crystal, space group, case, theory, remark, result, expt.
Al3As2Sb, "Cm, No. 8", "(001) biaxial strain, ε = +2%", r2SCAN meta-GGA, -, volume 25.5 Å³/atom, -
cubic Ca3AsI3, "Pm-3m, No. 221", -, GGA-PBEsol, -, formation energy -1.59 eV/atom, -
NiCuAl2, P4/mmm, -, GGA-PBE, without LO-TO splitting, highest zone-center phonon frequency 342 cm-1, -
ordered Mg0.75Zn0.25Se, "Cmmm, No. 65", -, r2SCAN meta-GGA, -, mean electron effective mass 0.24 m_e, -
InGaSe2, R3m, -, r2SCAN+rVV10, doubtful: it includes the strain energy of another functional's geometry, formation energy -0.63 eV/atom, -
BiS2, "C2/m, No. 12", "(001) biaxial strain, ε = -1%", PBE+D3, -, volume 24.2 Å³/atom, -
Al3PAsSb, "P3m1, No. 156", 2 GPa, GGA-PBE, -, hole mass (harmonic mean over directions) 0.251 m_e, -
hexagonal Gd2O3, -, [11-20] axis strained uniaxially by -1%, GGA-PBEsol, -, volume 13.9 Å³/atom, unstrained Gd2O3 (Ia-3): volume = 15.70 Å³/atom (diffraction)
PtNi3Si4, Pm, -, GGA-PBE, -, shortest distance from Ni to its first shell of neighbours 2.262 Å; longest distance from Ni to its first shell of neighbours 2.797 Å, -
ZrCdCSe, "P3m1, No. 156", -, GGA-PBE, -, density 5.224 g/cm³; mean distance to the nearest neighbour 2.236 Å; lattice constant a 4.041 Å; lattice constant c 6.621 Å; mean distance from the Cd site to its 3 nearest neighbours 2.357 Å, -
Co2SrNaF7, "Imma, No. 74", -, PBE+U, -, lattice constant a 7.474 Å; lattice constant b 7.703 Å; lattice constant c 10.61 Å, -
antifluorite Rb2S, -, 2 GPa, HSE06@PBE, -, computed smallest direct gap 3.785 eV, -
2H-NbTe2, -, -, rVV10, -, elastic constant C33 55.76 GPa; elastic constant C44 7.76 GPa; Poisson's ratio (Hill average) 0.299, -
Ta4N5, "I4/m, No. 87", -, GGA-PBEsol, -, lattice constant a 6.820 Å; lattice constant c 4.259 Å; density 13.31 g/cm³; mean distance to the nearest neighbour 2.099 Å, "a = 6.835, c = 4.272 Å"
B4N3As, "P-6m2, No. 187", -, SevenNet-l3i5+D3(BJ) (machine-learned potential), doubtful: it relaxed to a cell whose proportions differ from the given one's by over 8%, formation energy 0.21 eV/atom, -
ordered Sn0.25Ge0.25Si0.5O2, "Cmm2, No. 35", -, optB86b-vdW, -, mean electron effective mass 0.32 m_e, -
MoO2Se, P4/mmm, -, SCAN, -, computed band gap 0.00 eV, -
PbCsBr2I, "P4/mmm, No. 123", -, GGA-PBEsol, -, lattice constant a 5.881 Å; lattice constant c 6.283 Å; density 4.790 g/cm³; mean distance to the nearest neighbour 3.224 Å; shortest distance from Pb to its first shell of neighbours 2.940 Å; longest distance from Pb to its first shell of neighbours 3.141 Å, -
ordered In0.25Ga0.75Se0.5S0.5, "P3m1, No. 156", 3 GPa, HSE06@PBE, -, computed smallest direct gap 1.839 eV, -
ordered Ge0.1Si0.9, "Cm, No. 8", [010] axis strained uniaxially by +2%, GGA-PBE, -, computed smallest direct gap 0.912 eV, -
ordered AlP0.75As0.25, "Amm2, No. 38", "(001) biaxial strain, ε = -1.2%", PET-OMat-S (machine-learned potential), without LO-TO splitting, highest zone-center phonon frequency 424 cm-1, -
NiFeMn2, "P4/mmm, No. 123", -, SevenNet-l3i5 (machine-learned potential), doubtful: it relaxed to a cell whose proportions differ from the given one's by over 8%, volume 11.5 Å³/atom, -
Bi2O2Se, I4/mmm, -, GGA-PBE, -, volume 19.5 Å³/atom, volume = 18.49 Å³/atom (diffraction)
Bi, "P4/nmm, No. 129", -, GGA-PBEsol, -, volume 33.3 Å³/atom, Bi (R-3m): volume = 35.38 Å³/atom (diffraction)
ordered MgSn0.5Ge0.5N2, "Pc, No. 7", "(100) biaxial strain, ε = -0.75%", GGA-PBE, -, mean electron effective mass 0.20 m_e, -
ZrSi2CGe2, "P3m1, No. 156", -, RPBE, doubtful: it includes the strain energy of another functional's geometry, formation energy 0.22 eV/atom, -
In2AlP3, P3m1, -, GW (G₀W₀@PBE), -, computed smallest direct gap 1.768 eV, -
Co3ZrB2, "P6/mmm, No. 191", -, r2SCAN meta-GGA, doubtful: it includes the strain energy of another functional's geometry, formation energy -0.50 eV/atom, -
ordered InSb0.5As0.5, "P-4m2, No. 115", 4 GPa, RPBE, -, volume 31.6 Å³/atom, -
VHfO4, "Cmmm, No. 65", "(001) biaxial strain, ε = +1.5%", GGA-PBEsol, doubtful, energy relative to the unstrained cell 5.004 meV/atom, -
CuInS, "Pma2, No. 28", -, rVV10, -, density of states within about 0.4 eV of the Fermi level 0.205 states/eV per atom, -
PtSnS4, "P-3m1, No. 164", -, HSE06@PBE, -, computed smallest direct gap 2.054 eV, -